We ran r2SCAN+SOC on rock-salt germanium(II) sulfide [Fm-3m, #225] (remark: doubtful: the gap is so narrow that the bands may be crossed or inverted) and found that its calculated band gap is 0.04 eV. Measurements on GeS (Pnma) find a band gap of 1.8 eV (300 K).
We ran AM05 on Ni8In2Se [P4/mmm] (on the lattice of Pd8In2Se) and found that its calculated band gap is 0.00 eV.
When YSc2Ga2N5 [R3m, #160] (using the YSc2In2N5 cell parameters) is calculated with PBE, the calculated band gap is 0.99 eV.
We ran HSE06@PBE on Sr2Hf2O5Te [I422, #97] and found that its calculated band gap is 2.92 eV.
When CsCl-type MnZn ((001) in-plane biaxial strain of -1.6%) is calculated with r2SCAN, the calculated band gap is 0.00 eV.
We ran HSE06@PBE on CdSnSi2O6 [C2/c, #15] and found that its calculated band gap is 4.13 eV.
When As2Sb2SeTe5 [Pm, #6] ((001) in-plane biaxial strain of -0.5%) is calculated with HSE06@PBE (remark: doubtful: the k-points may have missed a band edge, or a crossing of bands), the calculated band gap is 0.40 eV.
We ran LAK on magnesium selenide [P63mc, #186] (using the MgS cell parameters) and found that its calculated band gap is 4.43 eV. When unstrained MgSe (zinc blende, F-43m) is measured, the band gap is 4.05 eV (300 K).
When lanthanum scandium oxide [P3m1, #156] is calculated with GW (G0W0@PBE), the calculated band gap is 5.27 eV. When LaScO3 (Pnma) is measured, the band gap is 6.0 eV (onset of optical conductivity).
When AlBAs2 [Pmm2, #25] is calculated with HSE06@PBE, the calculated band gap is 0.89 eV.
When anatase titanium(IV) oxide [I41/amd, #141] is calculated with PBEsol+D3(BJ), the calculated band gap is 2.08 eV. Experiment gives it a band gap of 3.2 eV (anatase, bulk).
We ran HSE06 on ScAgBr4 [P2/m] and found that its calculated band gap is 2.61 eV.
When AgCuPdSn [F-43m] is calculated with LDA (VWN), the calculated band gap is 0.00 eV.
We ran PBE on HfZrTiN3 [P-6m2, #187] ((0001) in-plane biaxial strain of -0.5%) and found that its calculated band gap is 0.00 eV.
We ran revTPSS on Ge5SiN8 [I-4, #82] and found that its calculated band gap is 1.90 eV.
When SnGeSi6 [P1, #1] (P1 atomic arrangement with 67% mixed pairs) is calculated with PBE0@PBE, the calculated band gap is 1.53 eV.